Task: estimate the GGA-PBEsol result for YGaAl2N4 (space group Pmmm, no. 47).
Answer: volume per atom 10 Å3/atom

Task: estimate the CHGNet 0.3.0+D3(BJ) (machine-learned potential) result for PbZrO3 (space group Amm2, no. 38).
Answer: volume per atom 15 Å3/atom
When it is measured, the volume is 14.36 Å³/atom (diffraction).

Task: estimate the SevenNet-l3i5 (machine-learned potential) result for wurtzite CdS.
Answer: volume per atom 26 Å3/atom
Experiment gives it a volume of 25.12 Å³/atom (diffraction).

Q: What does r²SCAN give for CaF2-type NiSi2?
A: The volume per atom is 13 Å3/atom.
As measured, it has a volume of 13.17 Å³/atom (diffraction).

Q: What does GGA-PBE give for GeSi2N4 (space group R3m) (+1.2% uniaxial strain along [1-100])?
A: The volume per atom is 9 Å3/atom.

Task: estimate the PET-OMat-S (machine-learned potential) result for ZnO (space group F-43m) (+3% biaxial strain in the (111) plane).
Answer: volume per atom 13 Å3/atom
As measured, unstrained ZnO (P63mc) has a volume of 11.80 Å³/atom (diffraction).

Task: estimate the SevenNet-l3i5 (machine-learned potential) result for InGa2AlO6 (space group Cm, no. 8) ((010) plane strained biaxially by -0.75%).
Answer: volume per atom 11 Å3/atom

Task: estimate the r2SCAN+rVV10 result for Ca2SrP2O8 (space group R-3m, no. 166) (uniaxial strain ∥ [0001]: +3.6%).
Answer: volume per atom 12 Å3/atom

Q: What does LDA give for Si5Ge7 (space group C2, no. 5)?
A: The volume per atom is 19 Å3/atom.

Task: estimate the SevenNet-0 (machine-learned potential) result for Zn2Ga3AlO8 (space group R-3m, no. 166).
Answer: volume per atom 11 Å3/atom

Task: estimate the revPBE+D3(BJ) result for PbZnSe2 (space group R-3m, no. 166) ((0001) plane strained biaxially by -2.4%).
Answer: volume per atom 22 Å3/atom

Task: estimate the GGA-PBEsol result for Mg4CdZnAs4 (space group Pm, no. 6).
Answer: volume per atom 21 Å3/atom